DFT results

Calculations on ZrAuAl [P6<sub>3</sub>/mmc, No. 194] (+1.5% uniaxial deformation along [11-20]) with PBEsol yield a density of states within about 0.2 eV of the Fermi level of 0.819 states/eV per atom, an energy relative to the unstrained cell of 1.885 meV/atom and a uniaxial stress, positive in tension of 2.709 GPa.
With GFN1-xTB (tight binding), we obtain for skippenite (Bi<sub>2</sub>Se<sub>2</sub>Te) [R-3m, No. 166] ((0001) in-plane biaxial strain of +1.5%) a volume of 27.6 Å³/atom. Measurements on unstrained Bi2Se2Te (R-3m) find a volume of 29.43 Å³/atom (diffraction).
With HSE06, we obtain for Ti4TaV3Mn2 [Amm2] a density of states within about 0.4 eV of the Fermi level of 0.708 states/eV per atom.
Calculations on BaLaI<sub>5</sub> [C2/c, No. 15] with HSE06 yield a density of 5.291 g/cm³, a mean distance to the nearest neighbour of 3.337 Å, a lattice constant a of 6.431 Å, a lattice constant b of 22.35 Å, a lattice constant c of 7.973 Å and a β of the conventional cell of 94.04 °.
With PBEsol+U, we obtain for ScAg2Si2 [I4/mmm] (on the lattice of EuAg2Si2) a calculated band gap of 0.00 eV.
Calculations on CaCdZn<sub>2</sub>Te<sub>4</sub> [P-4m2, No. 115] with PBE0 yield a calculated smallest direct gap of 2.657 eV.
With WC, we obtain for HfTa<sub>2</sub>N [P4/nmm, No. 129] a density of states within about 0.2 eV of the Fermi level of 0.653 states/eV per atom.
With HSE06, we obtain for TiCoAgCu [P4mm, No. 99] (P = 8 GPa) a density of states within about 0.2 eV of the Fermi level of 0.710 states/eV per atom and a mean Fermi velocity of 2.680 10⁵ m/s.
With PBEsol, we obtain for CaSc<sub>2</sub>O<sub>4</sub> [Cmcm, No. 63] an elastic Debye temperature of 684.4 K.
Calculations on Cu<sub>2</sub>MgSiS<sub>3</sub>Te [Cm, No. 8] with PET-OMat-S (machine-learned potential) yield a shear modulus (Hill average) of 27.05 GPa, a Young's modulus (Hill average) of 71.24 GPa, a Poisson's ratio (Hill average) of 0.317, a longitudinal speed of sound in a polycrystal of 5.022 km/s, a transverse speed of sound in a polycrystal of 2.600 km/s and an elastic Debye temperature of 314.5 K.
Calculations on Mo<sub>3</sub>Ir [Pm-3n, No. 223] (+2% axial strain along [111] at fixed cross-section) with HSE12 yield a calculated band gap of 0.00 eV. Experimentally, unstrained Mo3Ir (Pm-3n) has a band gap of 0 eV (a metal, no gap).
Calculations on Rb<sub>2</sub>CdF<sub>2</sub>I<sub>2</sub> [I4/mmm, No. 139] with SevenNet-0 (machine-learned potential) yield a shear modulus (Hill average) of 7.43 GPa, a Young's modulus (Hill average) of 18.88 GPa, an elastic constant C11 of 33.56 GPa, an elastic constant C12 of 21.58 GPa, an elastic constant C13 of 5.06 GPa and an elastic constant C33 of 13.78 GPa.
Calculations on rock-salt TiC (-1.5% uniaxial deformation along [001]) with r²SCAN yield a density of 4.950 g/cm³, a mean distance to the nearest neighbour of 2.131 Å, a shortest distance from C to its first shell of neighbours of 2.131 Å, a longest distance from C to its first shell of neighbours of 2.171 Å and a mean transverse strain of 0.314 %. In the lab, unstrained TiC (face-centred cubic, Fm-3m) shows a density of 4.93 g/cm³ (298 K).
Calculations on YVSe<sub>4</sub> [I4<sub>1</sub>/a, No. 88] with PBEsol+U yield a hole mass (harmonic mean over directions) of 0.996 m_e.
With PBEsol, we obtain for SrHfF6 [Fm-3m] a lowest optical phonon at the zone centre (negative if imaginary) of 31.13 cm⁻¹, a mean electronic relative permittivity of 1.882, a long-wavelength refractive index (mean over directions) of 1.372 and a birefringence (extraordinary less ordinary index) of 0.000.
With r²SCAN, we obtain for Pb<sub>3</sub>Ge<sub>2</sub>Se<sub>2</sub>Te<sub>3</sub> [Imm2, No. 44] a formation energy of -0.33 eV/atom.
Calculations on Al<sub>5</sub>InAs<sub>6</sub> [P-31m, No. 162] (-1% uniaxial deformation along [1-100]) with HSE06 yield a volume of 18.8 Å³/atom.
Calculations on HfRhP [P-62m, No. 189] with HSE06 (remark: doubtful: it includes the strain energy of another functional's geometry) yield a formation energy of -1.38 eV/atom.
With HSE06, we obtain for CsSnF<sub>2</sub>Br [Cm, No. 8] (+0.75% uniaxial deformation along [010]) a calculated band gap of 3.80 eV.
Calculations on TiVGe [I4/mmm, No. 139] with LDA (remark: doubtful: it includes the strain energy of another functional's geometry) yield a formation energy of -0.62 eV/atom.
Calculations on AlIn<sub>2</sub>GaS<sub>2</sub>Se<sub>4</sub> [P1, No. 1] with PET-OMat-S (machine-learned potential) yield a shear modulus (Hill average) of 14.41 GPa, a Young's modulus (Hill average) of 35.26 GPa, a highest zone-centre vibration of the computed cell of 463.1 cm⁻¹, an energy of mixing from InGaSSe2 and AlInSSe2 in the Cc structure of 0.305 meV/atom, a Poisson's ratio (Hill average) of 0.224 and a longitudinal speed of sound in a polycrystal of 3.086 km/s.
With r²SCAN, we obtain for AsBi3KRb3Sr4 [I4mm] a highest zone-centre vibration of the computed cell of 151.7 cm⁻¹ and an energy of mixing from KRb3Sr4Bi4 and KRb3Sr4As4 in the I4mm structure of 8.783 meV/atom.
Calculations on CaTlO<sub>6</sub>Cl [P312, No. 149] with r2SCAN+D3(BJ)-ATM yield a volume of 12.6 Å³/atom.
With PBEsol, we obtain for ZnGaNO [Pca21] a volume of 11.6 Å³/atom.